DFT-PBEsol gives the (100) surface of SrGa4 (I4/mmm) (6.6 Å film) (remark: doubtful) a D(E) averaged from about 0.2 eV below to about 0.2 eV above E_F of 0.556 states/eV per atom.
r2SCAN+D3(BJ) predicts that the NaScZn4N4(100) surface (P2/m, #10) (film 5.8 angstroms in thickness) has an electron affinity (EA) of 2.62 eV.
PBE+D3(BJ) gives Al4TeSe2S (P3m1) (under +0.75% of biaxial strain in the (0001) plane (on the ordered crystal's own axes)) an a-axis lattice constant of 3.799 Å and a lattice constant c of 16.24 Å.
vdW-DF2 predicts that ordered Mg0.25Zn0.75Sn0.5Si0.5N2 (C2, #5) (remark: doubtful: it includes the strain energy of another functional's geometry) has a ΔH_f of -0.62 eV/atom.
revPBE+D3 predicts that the (10-11) surface of A-type Lu2O3 (P-3m1) (10.9 Å film) (remark: doubtful: it includes the strain energy of another functional's geometry) has an E_surf of 2.44 J/m^2.
DFT-PBEsol gives a neutral B-on-P antisite in B3NP2 (Imm2, #44) (30-atom supercell, referenced to the pure elements) an energy of formation of 2.26 eV.
DFT-PBEsol gives a neutral N self-interstitial in ordered Ge0.5Si2.5N4 (Pm, #6) (42-atom supercell, referenced to the pure elements) (remark: doubtful: it includes the strain energy of another functional's geometry) an energy of formation of 4.82 eV.
SevenNet-0 (machine-learned potential) predicts that ordered Zr0.5Ti0.5O2 (I4_1/a, #88) (remark: doubtful: the cell and its end members may not have kept one structure) has a ZrO2–TiO2 mixing energy (P42/nmc endmembers as reference) of -61.91 meV/atom.
DFT (LDA) predicts that the SnSi2O6(001) surface (C2/c, #15) (film 7.7 angstroms in thickness) (remark: doubtful: it includes the strain energy of another functional's geometry) has an E_surf of 2.20 J/m^2.
revPBE predicts that t-ZrO2 has a calculated E_g of 3.94 eV. When ZrO2 (P42/nmc) is measured, the band gap is 5.8 eV (tetragonal).
revPBE gives the (010) surface of SnGeO4 (P21/c) (7.0 Å film) a VBM depth below vacuum of 7.70 eV.
DFT-PBEsol gives cubic Nb3Sn a D(E) averaged from about 0.4 eV below to about 0.4 eV above E_F of 1.181 states/eV per atom and a highest Gamma-point phonon wavenumber of the calculated cell of 205.8 cm^-1.
HSE06@PBE gives the (100) surface of Li2GeO3 (Cmc21) (9.6 Å film) a calculated E_g of 5.57 eV. As measured, bulk Li2GeO3 (Cmc21) has an optical gap of 6.0 eV.
SCAN predicts that a Cd dopant on a Mg site in MgLu2S4 (I4_1/amd, #141) (site fraction 1/4) (remark: doubtful: it includes the strain energy of another functional's geometry) has an energy of substitution of 1.80 eV.
DFT-r2SCAN gives the InAl2SbAs2(100) surface (Imm2, #44) (film 6.3 angstroms in thickness) an E_surf of 0.69 J/m^2.
SevenNet-0+D3(BJ) (machine-learned potential) predicts that HfSiO4 (I-4m2, #119) has a volume of 11.5 Å3/atom. As measured, HfSiO4 (I41/amd) has a volume of 10.73 Å³/atom (diffraction).
DFT (LDA) gives the Cu2As(001) surface (P4/nmm, #129) (film 11.9 angstroms in thickness) a D(E) averaged from about 0.2 eV below to about 0.2 eV above E_F of 0.422 states/eV per atom.
GFN1-xTB (tight binding) predicts that Al4As3P (Pm-3m) has a B_0 of 92 GPa.
DFT-PBEsol predicts that a neutral Al monovacancy in Mg3Al2N4 (C2/c, #15) (36 atoms per supercell) has a mean radial shift ⟨Δr⟩ of the defect's first neighbours (negative if inward) of 0.157 Å and a largest atomic shift in the host crystal of 1.856 Å.
DFT-PBEsol predicts that the HCdOCl(11-20) surface (P6_3mc, #186) (film 9.1 angstroms in thickness) has an E_surf of 0.42 J/m^2.
MACE-MPA-0 (machine-learned potential) gives Y2In2Sc4AlGa3N12 (C2) a ΔH_f of -0.93 eV/atom.
DFT-PBEsol gives the BaZn2P2(100) surface (I4/mmm, #139) (film 5.9 angstroms in thickness) a D(E) averaged from about 0.2 eV below to about 0.2 eV above E_F of 0.126 states/eV per atom.
DFT-HSE06 gives the B1 BaTe(110) surface (film 4.9 angstroms in thickness) an electron affinity (EA) of 1.76 eV. In experiments on BaTe (cubic, Fm-3m), the electron affinity is 1.43 eV (298 K).
PBEsol+D3(BJ) gives Rb2KAsCl5F (I4mm, #107) a volume of 27.0 Å3/atom.